First-principles data

unimolecular decomposition AsO2Cl⁻ → Cl + AsO2⁻ in vacuum by ωB97M-V//ωB97X-D3(BJ) (remark: not checked against measurements) -> D(0 K) 2.08 eV
Si-doped Σ9 (114)[1-10] symmetric tilt grain boundary of fcc Ir, one solute atom per 1.25 nm² by DFT (r2SCAN) (remark: only its sign was checked against measurements; the parted cell's thin grains changed as it relaxed) -> change in Griffith work of interfacial separation per solute atom (Rice-Wang, negative if embrittling), solute kept at the site where cleavage finds it -0.36 eV, ΔW_sep per unit area, no solute redistribution after cleavage -0.05 J/m^2
N-for-Mo substitution in a freestanding monolayer of MoSi2N4 by rev-vdW-DF2 (remark: not checked against measurements) -> formation energy when neutral (from N2 gas and bcc Mo) 9.88 eV
amorphous SiO2 substrate (OH coverage 4.1 nm⁻²) on which Mo(CO)6 has reacted to give surface-bound Mo(CO)5 and free CO, reaction Mo(CO)5* + H2 → Mo(CO)4(H2)* + CO, 1.45 nm² cell, gas at 10 Pa by transition-state theory on r2SCAN+rVV10 (remark: not checked against measurements; a higher saddle may lie on the way; an unconfirmed saddle; from a constrained structure, not a true saddle; one patch of a glass that a learned potential made; the slab has a lower form) -> log10 of the pre-exponential factor for the reaction from the adsorbed state in s⁻¹ at 250 °C 10.1, log k (base 10, k in s⁻¹) for the surface reaction from the adsorbed state at 250 °C -1.1
Rh_6 on θ-TaN(0001) terminated by 1 ML NH at the next N sites by DFT-PBEsol (remark: an idealized termination; the same calculation in r2SCAN+rVV10 missed its lab check; reactions weren't searched for, so a lower one may exist) -> energy of a surface-bond-breaking form relative to the ground-state intact form -0.52 eV
MnP-type IrSi by RPBE (remark: the lattice has imaginary phonons at 295 K in one or more functionals) -> cell parameter a 5.5934 Å, b-axis lattice constant 3.2984 Å, c-axis lattice parameter 6.3282 Å; vs measured: a = 5.546 Å (powder, on the paper's own axes)
amorphous gallium zinc oxide with an atomic Ga:Zn ratio of 5:1, Ga atom (bonded to 4 O; 3.60 Å from the defect) at an O vacancy (charge +2; the missing O was bonded to 2 Ga and 1 Zn; nearest metals Ga at 2.0 Å, Zn at 2.4 Å, Ga at 2.9 Å, Ga at 3.0 Å and Ga at 3.1 Å) by LAK on r2SCAN geometries (remark: such values missed their lab check; a learned potential made the glass; includes a lasting rearrangement of the glass) -> NQCC C_Q for Ga-71 16.3 MHz
Al(CH2CHCH2)I2 adsorbed on the Al/Ni-terminated NiAl(110) surface by optB88-vdW//rev-vdW-DF2 (remark: the same calculation in rev-vdW-DF2 missed its lab check on binding energies; a bond is so stretched that an adsorbate may be little more than its pieces; some starts fell apart, so it may be short-lived) -> harmonic-oscillator adsorption free energy at 10 Pa, 200 °C -0.83 eV, harmonic-oscillator adsorption free energy at 10 Pa, 300 °C -0.54 eV, harmonic-oscillator adsorption free energy at 10 Pa, 400 °C -0.25 eV
clean (111) surface of platinum, surface Pt atom (bonded to 9 Pt, and to O of the adsorbate; 0.1 Å above the adsorbate-free surface's top heavy atom; one of 3 alike) beside the adsorbed product of the step MoO2Cl2 → MoOCl2* + O*, coverage 0.94 per nm² by RPBE ΔSCF on r2SCAN+rVV10 geometries (remark: its lab check passed, but had no case like this; the program warned about the relaxation's electronic state; the product may have lower forms) -> Pt 4f7/2 binding energy (referenced to the Fermi level, calibrated to one measured line) 71.24 eV, Pt 4f7/2 binding energy shift relative to the substrate peak 0.18 eV
SiCl2OH(a) → SiClOH(a) + Cl(a) on the Si-terminated (112) face of the tetragonal polymorph of WSi2 by r2SCAN+rVV10//rev-vdW-DF2 (remark: the same calculation in rev-vdW-DF2 missed its lab check; the saddle is mainly another motion than the bond's breaking) -> activation barrier relative to the adsorbed reactant 0.33 eV
one Pd atom on free-standing monolayer 1H-MoS2 with one S vacancy in the upper face, at 2% biaxial tension by rev-vdW-DF2 on r2SCAN+rVV10 geometries (remark: the same calculation in r2SCAN+rVV10 missed its lab check) -> −ΔE_ads at the most stable site, relative to the free atom 4.34 eV, penetration transition-state energy vs. free atom 0.69 eV, energy relative to an adatom on the pristine sheet at its deepest site -1.87 eV, energy change from an adatom on the pristine sheet to the transition state for crossing the sheet 3.15 eV
TiN(100) + 22.4 O/nm² (adsorbed on the bare surface), 0.71 nm² cell by r2SCAN+rVV10 (remark: a rebuilt layer, which a real surface needn't reach; the slab may be too thin) -> φ 4.97 eV, work function change relative to the unmodified surface 2.17 eV